SnPtS4 [P2/m, no. 10] was studied in PBE+D3(BJ), where its calculated E_gap equals 0.74 eV.
Within HSE06@PBE, Ba2OI2 [Cmmm] (+2% uniaxial strain along [010]) is found to have a calculated E_gap of 3.56 eV.
A-type Y2O3 [P-3m1] was studied in AM05, where its calculated E_gap equals 4.13 eV. In the lab, Y2O3 (Ia-3) shows a band gap of 5.6 eV (approximate value).
HfZrO4 [P4/mmm, no. 123] was studied in HSE06@PBE, where its calculated E_gap equals 5.22 eV.
In6Ga2Te7S [Amm2, no. 38] was studied in DFT (PBE), where its calculated E_gap equals 0.00 eV.
Hg3ZnSe4 [P3m1, no. 156] was studied in hybrid DFT (HSE06), where its calculated E_gap equals 0.30 eV.
MgZn5O6 [P31m, no. 157] (-1% biaxial strain parallel to (10-10)) was studied in PBE0@PBE, where its calculated E_gap equals 3.62 eV.
AlB3N4 [C2/m] (+1% biaxial strain in the (001) plane, other dimensions held) was studied in r2SCAN+rVV10, where its calculated E_gap equals 3.12 eV.
B3PSb2 [P3m1, no. 156] was studied in HSE06+D3(BJ), where its calculated E_gap equals 1.05 eV.
Within hybrid DFT (HSE06), Sr3Sn2O7 [I4/mmm] is found to have a calculated E_gap of 3.91 eV.
As2FeAlSe6 [R3m, no. 160] was studied in DFT (PBEsol) (remark: doubtful), where its calculated E_gap equals 0.00 eV.
CdSnO3 [R32, no. 155] was studied in HSE06@PBE, where its calculated E_gap equals 1.92 eV. In experiments on CdSnO3 (Pnma), the band gap is 3.0 eV (powder).